Calculated properties

Within r²SCAN, BaLiAgGeSe4 (I-4) (uniaxial strain ∥ [001]: +3%, transverse dimensions constant) is found to have a computed smallest direct gap of 1.274 eV. Ti (titanium) (Fm-3m) (+3% isotropic strain within the (110) plane) was studied in optB88-vdW, where its volume equals 17.7 Å³ per atom. Measurements on unstrained Ti (P63/mmc) find a volume of 17.66 Å³/atom (diffraction). Within GGA-PBEsol, ordered PbZr0.5Ti0.5O3 (P4mm) is found to have a static dielectric constant of 128.2. In the lab, PbZr0.5Ti0.5O3 (tetragonal perovskite, mainly c-axis oriented, slight rhombohedral content, P4mm) shows a static permittivity of 250 (film, along c, 300 K, LCR meter). Within GGA-PBE, MnFe2Pt (Pmm2) is found to have a lattice constant a of 3.091 Å, a lattice constant b of 4.164 Å, a lattice constant c of 8.345 Å, a density of 11.18 g/cm³, a mean distance to the nearest neighbour of 2.564 Å and a shortest distance from Fe to its first shell of neighbours of 2.512 Å. Within GGA-PBEsol, ordered YSc0.5Ga0.5N2 (R-3m) (-1.5% uniaxial deformation along [1-100]) is found to have a computed smallest direct gap of 1.289 eV. beta-chromium orthophosphate was studied in HSEsol (remark: not the ground state), where its magnetic moment equals 0.50 μB per atom. Within GGA-PBEsol, MgY2S4 (Fd-3m) (in the MgSc2S4 lattice) is found to have a mean electronic relative permittivity of 6.102, a long-wavelength refractive index (mean over directions) of 2.470 and a birefringence (extraordinary less ordinary index) of 0.000. Pt (platinum) was studied in r²SCAN, where its density of states at the Fermi level equals 1.927 states/eV per atom, its mean Fermi velocity equals 4.073 10⁵ m/s, its shear modulus (Hill average) equals 55.19 GPa, its Young's modulus (Hill average) equals 155.1 GPa, its elastic constant C11 equals 332.9 GPa and its elastic constant C12 equals 242.6 GPa. Experiment gives it a shear modulus of 64.2 GPa, a Young's modulus of 167 GPa (293 K), a C11 of 347 GPa (fcc) and a C12 of 250.7 GPa (single crystal, 300 K). Cu2Ga2HfSnO8 (Imm2) was studied in SevenNet-l3i5 (machine-learned potential) (remark: without LO-TO splitting), where its highest zone-center phonon equals 685 cm⁻¹. Within Stillinger-Weber (force field), CdHgSe2 (P3m1) (-0.75% uniaxial strain along [1-100]) is found to have a volume of 27.8 Å³ per atom. Within GGA-PBE, RuNbO4 (Cmmm) (at 5 GPa) is found to have a density of states within about 0.2 eV of the Fermi level of 0.687 states/eV per atom and a spin polarisation near the Fermi level of -33.67 %. Within GFN1-xTB (tight binding), PtS2 (platinum disulphide) (P-3m1) (+1.6% uniaxial deformation along [1-100]) is found to have a volume of 16.7 Å³ per atom. Experimentally, unstrained PtS2 (P-3m1) has a volume of 18.26 Å³/atom (diffraction). BiAlPAs (Pmm2) (at 2 GPa) was studied in GGA-PBEsol, where its longest distance from P to its first shell of neighbours equals 2.345 Å and its change in volume equals -3.258 %. Ag3AuCu2Sn2 (Pm) (-1.5% isotropic strain within the (010) plane) was studied in GGA-PBEsol, where its density of states within about 0.2 eV of the Fermi level equals 0.272 states/eV per atom and its mean in-plane stress, positive in tension equals -1.284 GPa. ordered Mg0.5Zn0.5Se (P3m1) (+0.8% isotropic strain within the (0001) plane) was studied in vdW-DF-cx, where its energy relative to the unstrained cell equals 0.910 meV/atom and its mean in-plane stress, positive in tension equals 0.710 GPa. ordered Ge0.25Si0.75 (Imm2) was studied in PBE0@PBE, where its computed band gap equals 1.48 eV. GaAl2Sb3 (Imm2) (+1% uniaxial strain along [010]) was studied in AM05, where its hole mass (harmonic mean over directions) equals 0.111 m_e. Within PET-OMat-S (machine-learned potential), CdMnS2 (Cm) is found to have a volume of 24.1 Å³ per atom. Within HSE06, cubic spinel trigermanium tetranitride is found to have a computed smallest direct gap of 3.485 eV. ordered Ti0.5Zr0.5GeO4 (I-4m2) (in the HfZrGe2O8 lattice) was studied in GGA-PBE, where its hole mass (harmonic mean over directions) equals 2.359 m_e. Within r²SCAN, ordered Hg0.25Zn0.75Te (P3m1) (+3% isotropic strain within the (11-20) plane) is found to have a strain normal to the (11-20) plane of -2.116 %. TiGeO4 (Pmmm) (+2% uniaxial strain along [100]) was studied in GGA-PBE, where its volume equals 10.3 Å³ per atom. Within PET-OMat-S (machine-learned potential), MnPtPdNi (Pmmm) is found to have a volume of 13.9 Å³ per atom. Within PET-OMAD-S (machine-learned potential), SnPbSi6 (R3m) (in the SnGeSi6 lattice) is found to have a lowest optical phonon at the zone centre (negative if imaginary) of 27.36 cm⁻¹. HfTiVN3 (C2/m) was studied in PET-OMat-S (machine-learned potential), where its volume equals 10.2 Å³ per atom. Ga2AlAs3 (Imm2) (-1.6% uniaxial deformation along [010]) was studied in GGA-PBEsol, where its computed smallest direct gap equals 0.811 eV. Within PBEsol+SOC, Rh6B2Sn5 (P-62m) (+1.6% uniaxial deformation along [11-20]) is found to have a density of states within about 0.4 eV of the Fermi level of 0.313 states/eV per atom. Within GGA-PBE, Cu7VAs4 (C2/c) is found to have a largest spin moment on one atom of 0.000 μB. V6O7F5 (C2) was studied in r²SCAN (remark: doubtful: it includes the strain energy of another functional's geometry), where its energy relative to the Amm2 order with 62% unlike pairs equals -60.46 meV/atom. Within SCAN, Zr2TiPdSi4 (Pm) (-2.4% isotropic strain within the (010) plane) is found to have a density of states within about 0.2 eV of the Fermi level of 0.416 states/eV per atom. Al3GaO6 (Cm) (-1.5% biaxial strain in the (010) plane) was studied in GGA-PBEsol, where its volume equals 9.5 Å³ per atom. RuFe2Pt (P4/mmm) (-1.6% uniaxial deformation along [110]) was studied in GGA-PBEsol, where its mean transverse strain equals 0.388 %.